First-principles data

When BiNbO4 [Cmc21] is calculated with HSE06, the cell volume per atom is 14.0 Å3/atom. In experiments on BiNbO4 (P-1), the volume is 13.55 Å³/atom (diffraction).